DFT results

Cs2PbTe2 in Ibam, -2.4% biaxial strain in the (001) plane by evGW@r²SCAN -> theoretical smallest direct gap 2.818 eV
ZrIr2Si in Cmcm, -2.25% biaxial strain in the (010) plane by DFT-r2SCAN -> lattice constant a 3.643 Å, lattice constant b 9.867 Å, lattice constant c 6.758 Å, density 13.78 g/cm³, mean distance to the nearest neighbour 2.504 Å, shortest distance from Zr to its first shell of neighbours 2.776 Å
C<sub>7</sub>H<sub>11</sub>NO<sub>5</sub> in P-1, uniaxial strain ∥ [010]: +2% by r²SCAN+D3(BJ) -> volume 8.6 Å³/atom [observed: unstrained C7H11NO5 (P-1): volume 9.05 Å³/atom (295 K, diffraction)]
NbRu<sub>3</sub>O<sub>8</sub> in C2/m, P = 5 GPa by DFT (LDA) -> volume 10.3 Å³/atom
As7PS12 in Pm by r²SCAN+D3(BJ) -> formation energy -0.17 eV/atom
C<sub>4</sub>H<sub>10</sub>N<sub>2</sub>S<sub>4</sub> in P2<sub>1</sub>/c by rVV10 -> lowest optical phonon at the zone centre (negative if imaginary) 44.83 cm⁻¹
Sb<sub>4</sub>SSe<sub>3</sub>Te<sub>2</sub> in R3m by r²SCAN+D3(BJ) -> volume 28.3 Å³/atom
Fe<sub>4</sub>MnPdPt<sub>4</sub>Ni<sub>2</sub> in P4mm by DFT-r2SCAN -> formation energy -0.26 eV/atom
Cl in C2/m by G0W0+BSE -> binding energy of the lowest direct exciton 2.262 eV, energy of the lowest bright exciton 3.910 eV
C18H14N2S4 in P21/c, +1% biaxial strain in the (100) plane, other dimensions held by r²SCAN+D3(BJ) -> mean distance to the nearest neighbour 1.250 Å, shortest distance from S to its first shell of neighbours 1.720 Å, longest distance from S to its first shell of neighbours 1.743 Å
TiCu<sub>2</sub>Al in P4/mmm by DFT-r2SCAN -> density of states within about 0.2 eV of the Fermi level 0.463 states/eV per atom, mean Fermi velocity 5.908 10⁵ m/s, spin polarisation near the Fermi level 9.96 %, largest spin moment on one atom 0.762 μB
CdMn<sub>3</sub>Se<sub>2</sub>Te<sub>2</sub> in R3m, P = 1.5 GPa by HISS (remark: not the ground state) -> largest spin moment on one atom 4.629 μB